Simulation summary

compound & space group & case & functional & remark & result & lab value \\
\hline
tetragonal Mg$_2$CdZnO$_4$(110) surface & No. 99 & 8.9 Å thick film & DFT (PBE) & - & mean distance to the closest neighbouring atom 2.100 angstrom; slab thickness d between the centres of the outermost atoms 7.196 angstrom; minimum atomic pair distance r$_{min}$ 2.007 angstrom & - \\
orthorhombic Ga$_3$PAs$_2$ & No. 44 & - & HSE06@PBE & - & theoretical band gap 1.72 eV & - \\
Ba3SrAl2Nb2O12 & I4mm & - & rSCAN & doubtful: it includes the strain energy of another functional's geometry & alloy formation enthalpy from the P4/mmm parent compounds Sr$_2$AlNbO$_6$ and Ba$_2$AlNbO$_6$ 2.614 meV atom⁻¹ & - \\
triclinic SrCaMg$_2$O$_8$ & No. 2 & - & DFT (PBEsol) & - & hole eff. mass (directional harmonic avg.) 1.351 mₑ; shear modulus (VRH average) 37.94 GPa; isotropic Young's modulus in the Voigt–Reuss–Hill (VRH) scheme 101.9 GPa; ω$_{max}$(Γ) of the simulation cell 911.5 cm-1; alloy formation enthalpy from the P21/c parent compounds CaMgO$_4$ and SrMgO$_4$ 3.254 meV atom⁻¹; ν$_H$ 0.343 & - \\
rhombohedral GaAlB$_3$N$_5$ & No. 160 & - & PET-OMat-S (machine-learned potential) & - & shear modulus (VRH average) 164.2 GPa; isotropic Young's modulus in the Voigt–Reuss–Hill (VRH) scheme 405.6 GPa; elastic constant C$_{11}$ 451.3 GPa; elastic constant C$_{12}$ 167.1 GPa; elastic constant C$_{13}$ 91.16 GPa; elastic constant C$_{33}$ 715.2 GPa & - \\
RuPt4 & I4/mmm & neutral Pt vacancy (next to 8 Pt and 4 Ru), 25-atom cell, Pt-rich & SevenNet-0 (machine-learned potential) & - & E$_{form}$ 1.20 eV & - \\
monoclinic ordered In$_{0.4}$Ga$_{0.6}$Sb & No. 5 & V$_\text{In}^{×}$ center, supercell of 30 atoms & PW91 & - & theoretical gap between the highest occupied and lowest unoccupied levels 0.000 eV & - \\
tetragonal BPS$_4$(100) surface & No. 82 & 13.2 Å thick film & revTPSS & - & VBM depth below vacuum 5.64 eV & - \\
trigonal InGa$_3$P$_3$As & No. 156 & V$_\text{As}^{×}$ center, relative to the pure elements, supercell of 32 atoms & PET-OMat-S (machine-learned potential) & - & E$_{form}$ 2.92 eV & - \\
monoclinic Si$_3$GeSn$_2$ & No. 8 & - & PET-OMAD-S (machine-learned potential) & - & formation enthalpy 0.09 eV/atom & - \\
trigonal ordered AlAs$_{0.5}$Sb$_{0.5}$ & No. 156 & - & PET-OMAD-S (machine-learned potential) & - & elastic constant C$_{44}$ 25.73 GPa; ν$_H$ 0.280; calculated Vickers hardness (empirical relation) 4.436 GPa; longitudinal sound velocity v$_l$ (polycrystalline) 4.893 km/s; shear sound speed (polycrystalline) 2.705 km/s; elastic Debye temperature θ$_D$ 303.2 K & - \\
GeSe & - & Pb$_\text{Ge}$ center in a sheet, 1 in every 16 substituted & DFT (PBEsol) & - & energy of substitution -0.34 eV & - \\
monoclinic ZrSnS$_4$ & No. 10 & Se$_\text{S}$ center (next to 1 Sn and 2 Zr), 1 in every 16 substituted & rev-vdW-DF2 & - & theoretical gap between the highest occupied and lowest unoccupied levels 0.000 eV & - \\
delafossite AgAlO2 & R-3m & Ge substituting for Al, 1 in 7 & DFT (PBE) & - & unit cell dimension a 2.910 angstrom; cell length c 18.98 angstrom; avg. dopant–NN distance (6 neighbors) 1.937 angstrom; change in average atomic volume 2.456 % & - \\
triclinic MnSb$_2$F$_{12}$ & No. 2 & freestanding sheet, 1 ML & hybrid DFT (HSE06) & - & total magnetic moment per atom 0.33 μ_B/atom & - \\
ordered PtGe$_{0.5}$Si$_{0.5}$ & - & (100) slab, ~8 Å thick ({110} of the parent tetragonal lattice), outermost Ge replaced by Pd & RPBE & - & theoretical band gap 0.00 eV & - \\
In5GaP3As3 & P3m1 & Sn substituting for In (site 4 of 5), 1 in 20 & PBE+D3(BJ) & - & theoretical gap between the highest occupied and lowest unoccupied levels 0.000 eV & - \\
tetragonal LaPd$_2$Ge$_2$(100) surface & No. 139 & 4.3 Å thick film & DFT (r2SCAN) & - & mean distance to the closest neighbouring atom 2.559 angstrom; slab thickness d between the centres of the outermost atoms 2.646 angstrom; minimum atomic pair distance r$_{min}$ 2.489 angstrom & - \\
ferroelectric LiNbO$_3$(11$\bar{2}$0) surface & No. 161 & 10.4 Å thick film & DFT (PBE) & - & conduction band minimum below the vacuum level 3.51 eV & LiNbO3 (R3c): electron affinity 1.5 eV \\
Al2B3P5 & Cm & (010) surface, 3.4 Å film & HSE06@PBE & - & theoretical band gap 2.33 eV & - \\
Ge & - & - & DFT (r2SCAN) & - & shear modulus (VRH average) 54.63 GPa; isotropic Young's modulus in the Voigt–Reuss–Hill (VRH) scheme 130.6 GPa; elastic constant C$_{11}$ 126.4 GPa; elastic constant C$_{12}$ 44.01 GPa; elastic constant C$_{44}$ 65.98 GPa; ν$_H$ 0.196 & shear modulus 54.6 GPa, Young's modulus 128 GPa, C11 128.9 GPa (single crystal, 300 K), C12 48.3 GPa (single crystal, 298 K), C44 68.3 GPa (diamond, 298 K, ultrasound), Poisson's ratio 0.278 (close to -s12/s11, cube-axis value) \\
tetragonal ScVMnCo(110) surface & No. 99 & 6.2 Å thick film & DFT (PBE) & doubtful & workfunction 3.98 eV & - \\
WC-type MoP & - & - & DFT (PBEsol) & - & N(E) within ~0.2 eV of E$_F$ 0.392 states/eV per atom; mean Fermi speed 6.198 10⁵ m/s & - \\
monoclinic Ni$_3$Ru$_5$Ge$_2$Si$_2$ & No. 6 & - & MACE-MPA-0 (machine-learned potential) & - & shear modulus (VRH average) 61.50 GPa; isotropic Young's modulus in the Voigt–Reuss–Hill (VRH) scheme 168.1 GPa; ω$_{max}$(Γ) of the simulation cell 295.9 cm-1; alloy formation enthalpy from the Pmn21 parent compounds Ni$_4$GeSi and Ru$_4$GeSi 11.90 meV atom⁻¹ & - \\
rhombohedral ordered Mg$_{0.5}$Zn$_{0.5}$O & No. 166 & - & DFT (PBE) & - & volume 9.9 Å^3/atom & - \\
Mn3TiNb2P6 & P-31m & - & DFT (PBE) & - & theoretical density 5.604 g/cc; mean distance to the closest neighbouring atom 2.390 angstrom; unit cell dimension a 5.778 angstrom; cell length c 5.989 angstrom; mean separation ⟨d⟩ between titanium and its 6 closest neighbors 2.520 angstrom; mean separation ⟨d⟩ between niobium and its 6 closest neighbors 2.539 angstrom & - \\
orthorhombic FeCo(010) surface & No. 65 & 8.1 Å thick film & DFT (PBE) & doubtful & N(E) within ~0.2 eV of E$_F$ 0.966 states/eV per atom & - \\
monoclinic ordered W$_{0.5}$Mo$_{0.5}$(001) surface & No. 11 & 10.4 Å thick film & DFT (PBE) & - & N(E) within ~0.2 eV of E$_F$ 0.747 states/eV per atom & - \\
hexagonal TiP & No. 194 & - & PET-OMat-S (machine-learned potential) & - & volume 15.5 Å^3/atom & - \\
β-MgCl$_2$ & No. 164 & freestanding sheet, 1 ML & PBE+D3(BJ) & - & conduction band minimum below the vacuum level 2.13 eV & - \\
monoclinic NbTaTi$_2$O$_8$ & No. 12 & - & DFT (PBEsol) & - & theoretical density 6.225 g/cc; mean distance to the closest neighbouring atom 1.989 angstrom; unit cell dimension a 9.448 angstrom; b 5.950 angstrom; cell length c 4.723 angstrom; conventional-cell β 91.10 deg & - \\
GeSSe & P3m1 & sheet, 1 layer & PBEsol+D3(BJ) & doubtful & VBM depth below vacuum 5.95 eV & - \\